Calculated properties

Compound & Symmetry & Case & measured & Functional & Volume per atom [A^3/atom] \\
\hline
SnSi4C5 & R3m & - & - & GFN1-xTB (tight binding) & 11.7 \\
LaPd2Ge2 & I4/mmm & - & - & DFT-PBE & 20.1 \\
BiSb3Te6 & R-3m & - & - & PET-OMat-S+D3(BJ) (machine-learned potential) & 32.5 \\
WC-type NbN & P-6m2 & - & volume = 10.44 Å³/atom (diffraction) & vdW-DF-cx & 10.7 \\
SnSiO4 & P-42_1m & - & - & DFT (LDA) & 9.6 \\
Sn3Si2GeS12 & P2 & at 2.5 GPa & - & PET-OMat-S (machine-learned potential) & 23.5 \\
VTaO2Se2 & Cmmm & - & - & DFT-PBEsol & 15.4 \\
Eu2HgBi & Fm-3m & - & - & DFT-PBE & 31.2 \\
NiCu & Pm-3m & at 12 GPa & - & CHGNet 0.3.0 (machine-learned potential) & 10.6 \\
PtNiSi2 & Pmn2_1 & - & - & MACE-MPA-0 (machine-learned potential) & 13.8 \\
MgZnO2 & P-4m2 & - & - & DFT-PBE & 12.3 \\
InP & - & - & volume = 25.27 Å³/atom (diffraction) & DFT-PBE & 26.8 \\
Sc4GaN5 & R-3m & - & - & DFT-PBE & 11.2 \\
HfVO4 & I-4m2 & started as I-4m2 & - & DFT-PBEsol & 12.2 \\
TiSi2TaC4 & P3m1 & +1.5% uniaxial strain along [0001] & - & MACE-MPA-0 (machine-learned potential) & 12.2 \\
α-quartz SiO2 & P3221 & +2% biaxial strain in the (0001) plane & unstrained SiO2 (P3221): volume = 12.56 Å³/atom (298 K, diffraction) & DFT-PBE & 13.9 \\
RbTlBi2O4 & C2 & +1% uniaxial strain along [100] & - & DFT-PBE & 23.6 \\
Ge2SSe3 & C2 & -2.4% biaxial strain in the (001) plane & - & SevenNet-0 (machine-learned potential) & 27.7 \\
CoAuSn8 & C222 & - & - & DFT-r2SCAN & 23.7 \\
fergusonite YNbO4 & - & -0.8% uniaxial strain along [100] & unstrained YNbO4 (C2/c): volume = 12.22 Å³/atom (diffraction) & MACE-MPA-0+D3(BJ) (machine-learned potential) & 12.6 \\
Au5HgSbO6 & P-31c & - & - & DFT-PBE & 15.3 \\
Zr4TaNbMo2N8 & Fmm2 & +2% biaxial strain in the (001) plane & - & DFT-PBEsol & 11.2 \\
NaMgAs & P4/nmm & -2.25% biaxial strain in the (001) plane & unstrained NaMgAs (P4/nmm): volume = 23.18 Å³/atom (diffraction) & WC & 22.4 \\
InTe & I4/mcm & - & InTe (Fm-3m): volume = 29.22 Å³/atom (diffraction) & DFT-PBEsol & 30.5 \\
ThHg2 & P6_3/mmc & -1.2% biaxial strain in the (10-10) plane & unstrained ThHg2 (P63/mmc): volume = 25.12 Å³/atom (diffraction) & DFT-r2SCAN & 25.6 \\
CoAgCu3 & I4mm & - & - & PET-OMat-S (machine-learned potential) & 12.9 \\
MgCu2O3 & Cmc2_1 & - & MgCu2O3 (Pmmn): volume = 9.94 Å³/atom (diffraction) & DFT-PBEsol & 11.5 \\
AgGaO2 & R3m & - & AgGaO2 (Pna21): volume = 13.59 Å³/atom (293 K, diffraction) & rev-vdW-DF2 & 13.6 \\
GeSiO4 & C2 & -1.2% uniaxial strain along [100] & - & DFT-PBE & 16.2 \\
Ti3NbSi8 & Amm2 & - & - & SevenNet-0 (machine-learned potential) & 14.6 \\
Al3BSb2As2 & Pmm2 & - & - & DFT-PBEsol & 23.2 \\
TiFe & Pm-3m & - & volume = 13.18 Å³/atom (diffraction) & DFT (LDA) & 12.0 \\